Calculated properties

crystal & symmetry & method & calculated VBM–CBM gap [eV] & experiment \\
\hline
IrPd & P-3m1 & DFT-LDA & 0.0 & - \\
ScPb$_2$NbO$_6$ & Amm2 & HSEsol & 3.8 & ScPb2NbO6 (alloy, Pm-3m): band gap 3.2 eV (optical absorption edge) \\